Q: What does PBEsol give for α-TiAu (-2% biaxial strain in the (001) plane)?
A: The calculated band-gap energy is 0.00 eV.

Q: What does r²SCAN-L give for Pb₂SnNb₃O₉ (space group Cmmm) (+2.25% shear strain between [100] and [001])?
A: The calculated band-gap energy is 0.00 eV.

Task: estimate the HSE06 result for Au₂Pd₃NiIn₂ (space group Amm2).
Answer: calculated band-gap energy 0.00 eV

In experiments on unstrained Ga2S3 (monoclinic, Cc), the band gap is 3.05 eV (single crystal, 300 K, thermoreflectance).
Task: estimate the r2SCAN result for Ga2S3 (space group I41md) (-2% uniaxial strain along [001]).
Answer: calculated band-gap energy 3.15 eV

Q: What does v2-sregTM give for ZrIrGa₅ (space group P4/mmm) (-1% biaxial strain in the (001) plane)?
A: The calculated band-gap energy is 0.00 eV.

In the lab, unstrained ZnSiP2 (I-42d) shows a band gap of 2.13 eV (77 K, pseudodirect, possibly indirect or defect-related; E perpendicular to c, absorption).
Q: What does HSE06 give for chalcopyrite zinc silicon phosphide (space group I4̄2d) (+1.6% biaxial strain in the (001) plane)?
A: The calculated band-gap energy is 1.83 eV.

Task: estimate the MN15-L result for Y₂Ga₂Ge₂N (space group I4/mmm).
Answer: calculated band-gap energy 0.00 eV

Task: estimate the DSH result for K6H4ClF (space group C2/m).
Answer: calculated band-gap energy 6.72 eV

Task: estimate the PBEsol result for Ni7Cd (space group Fm-3m) (on the lattice of Ni7Zn).
Answer: calculated band-gap energy 0.00 eV

Q: What does HSE06+D3 give for SiH₂Br₂ (space group C2/c) (at 4 GPa)?
A: The calculated band-gap energy is 5.82 eV.

Task: estimate the HSE06 result for Sc₂FeAl₄Sn₂ (space group I4/mmm).
Answer: calculated band-gap energy 0.00 eV

Q: What does r2SCAN give for La₂Fe₂O₃S₂ (space group I4/mmm)?
A: The calculated band-gap energy is 0.00 eV.

Task: estimate the HSE06 result for HfTi₃N₂ (space group P4mm) (+2.25% uniaxial strain along [001]).
Answer: calculated band-gap energy 0.00 eV

Q: What does HSE06 give for Co₃CuNi₄ (space group Cm) (-1.5% biaxial strain in the (001) plane)?
A: The calculated band-gap energy is 0.00 eV.

Task: estimate the OFR2 result for NbCr3CN3 (space group P3m1).
Answer: calculated band-gap energy 0.00 eV

Q: What does PBEsol+DMFT give for Fe₂PtAu₃Ir₂ (space group Pmmm) (-0.8% biaxial strain in the (010) plane)?
A: The calculated band-gap energy is 0.00 eV.